DFT results

orthorhombic Ba2ZnO3 (Immm, no. 71), using the Sr2ZnO3 cell parameters
functional: vdW-DF-cx
calculated VBM–CBM gap: 0.37 eV

cubic Ni3AuIn8 (Pm-3m, no. 221)
functional: rSCAN
calculated VBM–CBM gap: 0.00 eV

orthorhombic CoSi (Pnma, no. 62), +2.4% biaxial strain in (001), no Poisson relaxation
functional: HSE06 hybrid DFT
calculated VBM–CBM gap: 0.00 eV

rhombohedral Na3ZnF6 (R3, no. 146), using the Na3HgF6 cell parameters
functional: HSE06 hybrid DFT
calculated VBM–CBM gap: 0.00 eV

monoclinic LaGaSe2 (Pm, no. 6)
functional: WC
calculated VBM–CBM gap: 0.25 eV

Ru2Ga2Ge (P-3m1)
functional: HISS
calculated VBM–CBM gap: 0.00 eV

cubic FeCo2Ga (Fm-3m, no. 225), ε = +1.5% along [111], all other strain components zero
functional: DFT (PBEsol)
calculated VBM–CBM gap: 0.00 eV
experimental value: unstrained FeCo2Ga (Fm-3m): band gap 0 eV (metallic, no gap)

orthorhombic CaO2 (Cmcm, no. 63)
functional: HSE06 hybrid DFT
calculated VBM–CBM gap: 4.47 eV

tetragonal Tl2HgSiSe4 (I-42m, no. 121), +3% biaxial strain in (100), no Poisson relaxation
functional: TASK
calculated VBM–CBM gap: 2.14 eV

trigonal In2GaAlP4 (P3m1, no. 156), pressure: 8 GPa
functional: DD-r2SCANH
calculated VBM–CBM gap: 1.97 eV
experimental value: Al0.25Ga0.25In0.5P (alloy, F-43m) at ambient pressure: band gap 2.25 eV (disordered alloy, at direct-indirect crossover composition)

tetragonal Ba4PbO5 (I4, no. 79), (001) biaxial strain, ε = +3%
functional: GW (G0W0 from HSE06)
calculated VBM–CBM gap: 3.88 eV

orthorhombic LaNi2SbAs (Cmcm, no. 63)
functional: HISS
calculated VBM–CBM gap: 0.00 eV